Formula; Space group; System; Theory; Formation enthalpy [eV per atom]; experiment
Y4C4I3Br; Cm; -; r²SCAN+rVV10; -1.12; -
PON; Cc; -; DFT-PBEsol; -1.22; PON (alloy, I-42d): formation enthalpy = -371.7 kJ/mol (298 K, high-temperature solution calorimetry in sodium molybdate melt)
Nb6HgIn; Pm-3; -; DFT-PBEsol; 0.03; -
K3LuSi2O6(OH)2; P-1; -; DFT-PBEsol; -2.44; -
Tl2SnAs2S6; P-3; -; rev-vdW-DF2; -0.35; -
Be2PtSe3; P-3m1; -; DFT-r2SCAN; -0.55; -
AlS4; I41/amd; -; r²SCAN+rVV10; -0.36; -
CaGaGeH; P3m1; -; DFT-PBE; -0.43; -
Mg(BH4)2; I-4m2; -; DFT-r2SCAN; -0.25; -
Li6Mg5In4Cl20; C2/m; -; r²SCAN+rVV10; -1.89; -
Pd3HgTl2; P6/mmm; -; DFT-r2SCAN; -0.24; -
Bi4HgS2I2; C2/m; -; r²SCAN+D4; -0.27; -
CaInBr3; Cmcm; -; r²SCAN+rVV10; -1.68; -
Li6B2H; P-6m2; -; DFT-PBE; -0.13; -
Mg2Ag2In; I4mm; without spin polarization; DFT-r2SCAN; -0.16; -
Sr2Ni5Si3; P-3m1; -; DFT-r2SCAN; -0.53; -